crystal & space group & system & experiment & functional & remark & result \\
\hline
Ga2PbBr6 & R3 & -3% biaxial strain in the (0001) plane & - & r2SCAN+D3(BJ) & without LO-TO splitting & top zone-centre optical mode 314 1/cm \\
D019 Fe₃Ga & - & -1.6% biaxial strain in the (10-10) plane & unstrained Fe3Ga (Pm-3m): volume 12.67 Å³/atom (diffraction) & PET-OMat-S (machine-learned potential) & - & cell volume per atom 12 Å^3/atom \\
K₂LiInCl₆ & P-3m1 & - & - & DFT-PBEsol & - & harmonic mean of the directional hole effective masses 1.563 m₀; elastic stiffness c11 28.93 GPa; elastic stiffness c12 9.39 GPa; elastic stiffness c13 1.44 GPa; elastic stiffness c33 28.95 GPa; elastic stiffness c44 -3.84 GPa \\
Co₄S₃OCl₄ & P3m1 & - & - & rVV10 & - & bulk modulus K 44 GPa \\
Zr₅CN₄ & P-6m2 & - & - & MACE-MPA-0 (machine-learned potential) & - & formation energy from the elements -1.1 eV atom⁻¹ \\
Mg2ScSn & P4/mmm & +2.4% biaxial strain in the (001) plane, other dimensions held & - & hybrid DFT (HSE06) & - & theoretical band gap 0.0 eV \\
HgScOSe & C2/m & - & - & DFT (r2SCAN) & - & formation energy from the elements -2.0 eV atom⁻¹ \\
Sc₂ZnAl & P4/mmm & +1% biaxial strain in the (110) plane & - & SG4 & - & theoretical band gap 0.0 eV \\